Simulation summary

orthorhombic Co1 Ge1 Pt1 Si1(010) surface [Pmc21], 18.1-Å-thick slab | GGA-PBEsol | workfunction 4.72 eV
orthorhombic TiO2 (titanium(IV) oxide) [Pnma], (001) face, 18.1-Å-thick slab | WC | VBM depth below vacuum 6.27 eV [expt.: TiO2 (P42/mnm): ionisation energy = 7.57 eV (single crystal, (001) face, UPS work function plus XPS valence-band edge)]
trigonal Ag1 Al1 Cu1 [P3m1], V_Al^0, supercell size: 27 atoms, reference: pure elements | PET-MAD-S 1.6 (machine-learned potential) | formation energy 0.97 eV
Rb2Ca2Cl5Br [Cmmm] | GGA-PBEsol | a 10.64 Å | lattice constant b 11.01 Å | lattice constant c 5.315 Å | volumetric mass density 2.712 g/cm3 | average nearest-neighbor distance ⟨d_NN⟩ 2.860 Å | mean Ca–neighbor distance (6 nearest neighbors) 2.691 Å
antifluorite dirubidium sulfide(111) surface, 13.6-Å-thick slab | HSE06@PBE | electron affinity (EA) 0.98 eV
SiS2 (silicon(IV) sulfide), film with its surfaces parallel to the (110) planes, about 14 Å thick, with tellurium in place of the outermost sulfur | GGA-PBEsol | VBM depth below vacuum 5.80 eV
monoclinic Cd2 Mg2 Se1 Te3 [Cm], In_Cd (site 2 of 2), doped with 12.5% indium | r²SCAN | a 16.70 Å | lattice constant b 4.520 Å | lattice constant c 7.866 Å | ⟨d⟩ from the doped site to its 4 NNs 2.915 Å | volume change per atom 0.974 %
orthorhombic N2 V1 W1(100) surface [Imm2], 8.4-Å-thick slab | r²SCAN | E_surf 2.77 J m-2
trigonal ordered MgS0.5Se0.5(11-20) surface [P3m1], 8.3-Å-thick slab | HSE | computed E_g^dir 3.965 eV
HfPtSeSTe2, sheet | rev-vdW-DF2 (remark: doubtful: it includes the strain energy of another functional's geometry) | alloy formation energy referenced to the corresponding HfPtS2Te2 and HfPtSe2Te2 sheets -25.47 meV/atom
B3 titanium(IV) carbide(110) surface, 14.9-Å-thick slab | PET-OMAD-S (machine-learned potential) | E_surf 1.95 J m-2 [expt.: TiC (Fm-3m): mean surface energy = 1.19 J/m² (face)]
zincblende gallium(III) antimonide(110) surface [F-43m], 8.6-Å-thick slab | GGA-PBEsol | E_surf 0.56 J m-2
trigonal Al3 As1 In3 P3 Sb2(10-10) surface [P31m], 12.6-Å-thick slab | B3LYP | computed E_g^dir 1.873 eV
cubic cobalt diselenide [Pa-3] | r²SCAN | DOS near E_F (about ±0.4 eV) 0.318 states/eV per atom | spin polarisation in the vicinity of the Fermi level 82.78 % | maximum atom-resolved spin moment 1.049 μB
alpha-trisilicon tetranitride [P31c], Bi_Si (site 1 of 2), site fraction 1/12 | GGA-PBEsol | net μ_spin per cell 0.999 μB | maximum atom-resolved spin moment 0.229 μB
rhombohedral B2 N1 P1(11-20) surface [R3m], 8.7-Å-thick slab | LDA (remark: doubtful: the gap is so narrow that the bands may be crossed or inverted) | computed bandgap energy 0.11 eV
trigonal Al3 As1 P1 Sb1 [P3m1], V_As^0, supercell size: 24 atoms, reference: pure elements | TPSS (remark: doubtful: it includes the strain energy of another functional's geometry) | formation energy 3.92 eV
trigonal Ag1 Sb1 Se1 Te1(11-20) surface [P3m1], 4.2-Å-thick slab | GGA-PBE | average nearest-neighbor distance ⟨d_NN⟩ 2.642 Å | film thickness (nucleus to nucleus) 3.196 Å | shortest interatomic distance 2.614 Å
Li4Zn4AsP3 [P-43m] | LAK (remark: doubtful: it includes the strain energy of another functional's geometry) | enthalpy of formation -0.62 eV per atom
alpha-V2O5 [Pmmn], (010) surface, 5.8 Å film | HSE | computed E_g^dir 3.214 eV [expt.: bulk V2O5 (Pmmn): smallest direct gap = 2.3 eV (powder, diffuse reflectance)]
monoclinic ordered Al0.5Ga0.5As [Cm] | WC | enthalpy of formation -0.40 eV per atom
ε-FeSi-type nickel monosilicide | GGA-PBE | DOS near E_F (about ±0.4 eV) 0.374 states/eV per atom
cubic Ta (elemental tantalum) [Im-3m], Au_Ta, site fraction 1/32 | GGA-PBE | ΔE_sub -0.30 eV
LiMgVO4 [Cmcm], neutral Li vacancy, 28-atom cell | GGA-PBE | mean radial displacement of the defect's first coordination shell (positive outward) 0.083 Å | maximum atomic displacement in the host lattice 0.091 Å